First-principles data

According to GGA-PBEsol, antifluorite dilithium oxide (+1% biaxial strain parallel to (001)) has a lowest q = 0 optical phonon frequency ν<sub>opt</sub> (minus sign if imaginary) of 429.2 cm-1.
According to GGA-PBEsol, rock-salt LaS [Fm-3m] has a V/N of 24.5 Å³ per atom. Experimentally, it has a volume of 25.08 Å³/atom (diffraction).